First-principles data

HSE run on Cd4Hg2SeSTe4 in C222 finished: calculated band-gap energy = 0.76 eV
TPSS run on Hf2TiRu in P4/mmm, #123, biaxially strained by +0.75% in the (001) plane finished: calculated band-gap energy = 0.00 eV
vdW-DF3-opt1 run on ordered MoReS3.5Se0.5 in P3m1, #156, at a pressure of 1.5 GPa finished: calculated band-gap energy = 0.00 eV
B3PW91 run on Ga3AlN3P in R3m, -1.5% biaxial strain in the (0001) plane, other dimensions held finished: calculated band-gap energy = 1.28 eV
HSE run on K2SnHfSe4 in Cmmm, #65, P2/m ordered phase, 62% dissimilar pairs finished: calculated band-gap energy = 1.05 eV
HISS run on CaIrO3 in P6322, +1% biaxial strain in the (0001) plane finished: calculated band-gap energy = 0.00 eV [measured: unstrained CaIrO3 (post-perovskite, Cmcm): band gap = 0.34 eV (resistivity)]
BLYP run on TaMoRuCo5 in Pmm2, #25 finished: calculated band-gap energy = 0.00 eV
TM run on Pt5Zn3 in Cmmm, +2% uniaxial strain along [001] finished: calculated band-gap energy = 0.00 eV
HSE run on FeWS2Se2 in C2/m, #12 finished: calculated band-gap energy = 0.00 eV
HSE run on La3Ni2S6 in I4/mmm, #139, biaxially strained by +1.2% in the (001) plane finished: calculated band-gap energy = 0.00 eV
TASK run on Ag2CdSiS3Te in Cm, #8 finished: calculated band-gap energy = 1.80 eV
rVV10 run on NOCl in Pnma, #62, at a pressure of 1 GPa finished: calculated band-gap energy = 1.50 eV
HSEsol+SOC run on MgHfPtZn in P42/mmc, #131 finished: calculated band-gap energy = 0.00 eV
HSE run on Bi3SbV4O16 in P2, -1.6% biaxial strain in the (100) plane finished: calculated band-gap energy = 2.98 eV
r²SCAN run on ordered K0.5Na0.5CuTe0.5Se0.5 in P-3m1, #164, strained +1.8% in shear between [11-20] and [1-100] (remark: doubtful: the gap is so narrow that the bands may be crossed or inverted) finished: calculated band-gap energy = 0.10 eV
r²SCAN run on ordered PbZnS1.5Te0.5 in R3m, #160, with the lattice vectors of Pb2Cd2S3Te finished: calculated band-gap energy = 0.77 eV
HSE run on MgAg2GeS4 in I-42m finished: calculated band-gap energy = 2.08 eV
HSE run on Mn2Ir2Co2GaSi in P-4m2, #115, (001)-plane biaxial strain: +1.5%, cell clamped out of plane finished: calculated band-gap energy = 0.00 eV
mBJ run on SrMg2Sb2O8 in P-3, #147 finished: calculated band-gap energy = 4.63 eV
PBEsol+DMFT run on Mn2Sn in P-62m, #189, with the lattice vectors of Mn2Ge finished: calculated band-gap energy = 0.00 eV
PBEsol+DMFT run on Sr4Ni3P in Pmm2 finished: calculated band-gap energy = 0.00 eV
HISS run on CsPrS2 in R-3m, #166 finished: calculated band-gap energy = 0.00 eV
PBEsol+SOC run on YUO4 in I41/amd, #141 (remark: doubtful) finished: calculated band-gap energy = 0.00 eV
rVV10 run on C13H10N4O5 in C2, #5 finished: calculated band-gap energy = 1.66 eV
SCAN+rVV10 run on CuPtNi2Al2 in Amm2, #38, +1.6% axial strain along [001] at fixed cross-section finished: calculated band-gap energy = 0.00 eV
r²SCAN run on MgMnW2O8 in P2, spins 120° spiral finished: calculated band-gap energy = 1.73 eV
r²SCAN run on Ta3Zr2Fe2 in C2/m, +1.2% biaxial strain in the (001) plane finished: calculated band-gap energy = 0.00 eV
HSE run on In3Y4BN8 in P3m1, #156, at a pressure of 2.5 GPa finished: calculated band-gap energy = 1.12 eV
sX-LDA run on HfMo2S8 in P-3m1, #164 finished: calculated band-gap energy = 0.88 eV
OFR2 run on ZrSnPt2Se8 in P1 finished: calculated band-gap energy = 0.59 eV
HSE run on Y2NiPdAs2 in Pmc21, #26, +1.6% axial strain along [010] at fixed cross-section finished: calculated band-gap energy = 0.00 eV
HSE run on La5CoSn in P4/mmm, #123, (001)-plane biaxial strain: -3.6%, cell clamped out of plane finished: calculated band-gap energy = 0.00 eV